DFT results

crystal; symmetry; system; method; remark; result; measured
In3GaSe2S2; R3m; -; LDA; -; average electron effective mass 0.09 mₑ; -
TaSnPtS6; P3m1; at 1 GPa; rev-vdW-DF2; -; "length of lattice vector a 3.527 Å; unit cell dimension c 16.57 Å; ρ_calc 6.391 g/cm³; average nearest-neighbor distance 2.482 Å; minimum first-shell distance around Sn 2.550 Å; distance from Sn to its farthest first-shell neighbor 2.551 Å"; -
fluorite CeO2; -; (001)-plane biaxial strain: -0.5%; PET-OMat-S+D3(BJ) (machine-learned potential); -; "strain energy 0.830 meV per atom; mean in-plane stress σ_∥ (positive = tensile) -1.975 GPa"; -
CuAu-ordered GaAs0.5Sb0.5; -; +0.5% axial strain in the [001] direction; PBE; -; "length of lattice vector a 4.230 Å; unit cell dimension c 6.017 Å; ρ_calc 5.185 g/cm³; average nearest-neighbor distance 2.567 Å; minimum first-shell distance around Sb 2.656 Å; distance from Sb to its farthest first-shell neighbor 2.656 Å"; -
beta-InSe; P63/mmc; -; PBEsol+D3; without LO-TO splitting; highest-frequency Γ mode without LO–TO splitting 231 cm⁻¹; highest zone-centre phonon = 227 cm⁻¹ (micro-Raman at room temperature)
ordered Sc0.5Al0.5N; P-3m1; (0001)-plane biaxial strain: +1.5%; PET-OMAD-S (machine-learned potential); -; V/N 10 A^3/atom; -
H2Mg2SiO5; Imm2; (001)-plane biaxial strain: +1%; HSE06@PBE; -; calculated lowest direct band-gap energy E_dir 6.463 eV; -
Be; P63/mmc; -; PBEsol; -; "ρ_0λ along c 25.67 10⁻¹⁶ Ω m²; ν_H 0.053; longitudinal wave velocity of the polycrystalline aggregate 13.27 km s⁻¹; transverse sound velocity v_t of the polycrystalline aggregate 9.118 km s⁻¹; elastic-constant Debye temperature T_D 1487 K"; Poisson's ratio = 0.08 (I-70-A optical grade), longitudinal speed of sound = 12720 m/s (hcp, 293 K), transverse speed of sound = 8.88 km/s (polycrystal, 295 K), Debye temperature = 1440 K (compiled low-temperature limit)
TiSi; Cmmm; -; PBEsol; -; V/N 14 A^3/atom; -
TlScTi2S6; Pmm2; -; PBE; doubtful; average electron effective mass 1.32 mₑ; -
LaCuZr2O6; P4/mmm; -; CHGNet 0.3.0 (machine-learned potential); without LO-TO splitting; highest-frequency Γ mode without LO–TO splitting 728 cm⁻¹; -
TiNbAlC; P-3m1; +2.4% axial strain in the [0001] direction; PBE; -; V/N 15 A^3/atom; -
AlBNAs; P-6m2; -; MACE-MPA-0+D3(BJ) (machine-learned potential); doubtful: it relaxed to a cell whose proportions differ from the given one's by over 8%; V/N 14 A^3/atom; -
RbGaCuP2; P-4m2; -; PBE; doubtful; DOS within ~0.2 eV of E_F 0.219 states/eV per atom; -
Sb3GaSe4Te2; -; nanosheet, under an in-plane biaxial strain of +6%; RPBE+D3; doubtful; E_vac − E_CBM 4.3 eV; -
VTaNbC3; Cm; -; PET-OMat-S (machine-learned potential); -; energy relative to the C2/m ordering with 67% unlike pairs -1.745 meV per atom; -
TaW2S3Se3; -; nanosheet; PBEsol; -; DOS within ~0.2 eV of E_F 0.386 states/eV per atom; -
BaAl2ZrO6; P4/mmm; -; PBE; -; "ρ_calc 5.861 g/cm³; average nearest-neighbor distance 2.015 Å; length of lattice vector a 3.773 Å; unit cell dimension c 7.532 Å; mean distance d_avg of the 12 nearest atoms from the Zr site 2.538 Å"; -
AlSbO4; P3121; -3% biaxial strain in the (0001) plane; PBE; -; calculated energy gap 2.7 eV; -
FeZnO2; C2/m; -; LDA; "not the ground state; doubtful"; DOS within ~0.4 eV of E_F 0.638 states/eV per atom; -
ordered In0.5Ga0.5S0.125Se0.875; P3m1; (0001)-plane biaxial strain: +1.5%; r2SCAN+D3(BJ); -; "length of lattice vector a 3.918 Å; unit cell dimension c 32.65 Å; ρ_calc 5.062 g/cm³; average nearest-neighbor distance 2.542 Å; minimum first-shell distance around Se 2.506 Å; distance from Se to its farthest first-shell neighbor 2.621 Å"; -
Hf2ZrTiSi4; Pmm2; -; PBEsol; -; DOS within ~0.2 eV of E_F 0.424 states/eV per atom; -
MgAlSe2I; P2/m; -; PBE+D3(BJ); -; average electron effective mass 0.17 mₑ; -
Fe2CoNi5; Pmmm; -; PBE; -; "length of lattice vector a 3.522 Å; b-axis lattice constant 3.583 Å; unit cell dimension c 7.049 Å; ρ_calc 8.666 g/cm³; average nearest-neighbor distance 2.488 Å"; -
ordered Ta0.5Nb0.5WC2; P2/m; (100)-plane biaxial strain: -0.5%; r2SCAN; -; "length of lattice vector a 5.422 Å; b-axis lattice constant 3.113 Å; unit cell dimension c 5.387 Å; ρ_calc 13.35 g/cm³; average nearest-neighbor distance 2.194 Å; minimum first-shell distance around W 2.184 Å"; -
zinc-blende InAs; F-43m; -; PBEsol; -; bulk modulus B_0 56 GPa; bulk modulus = 58 GPa
WSO6; P4/mmm; -; PBEsol; -; formation energy -1.0 eV/atom; -
SbAlPAs; P3m1; -; PBE; doubtful: the gap is so narrow that the bands may be crossed or inverted; calculated energy gap 0.1 eV; -
NiNbSe4; -; nanosheet; LDA (VWN); -; calculated energy gap 0.0 eV; -
RbAlO2; Fd-3m; -1.6% biaxial strain in the (111) plane; PBEsol; -; "strain energy 6.053 meV per atom; mean in-plane stress σ_∥ (positive = tensile) -3.603 GPa"; -
K2AuAs; Cmcm; (001) in-plane biaxial strain of +2%, no out-of-plane cell relaxation; HSE06@PBE; -; calculated lowest direct band-gap energy E_dir 1.617 eV; -
fcc Ti; -; -; LDA; -; "DOS within ~0.2 eV of E_F 1.756 states/eV per atom; average v_F 3.407 10⁵ m/s"; -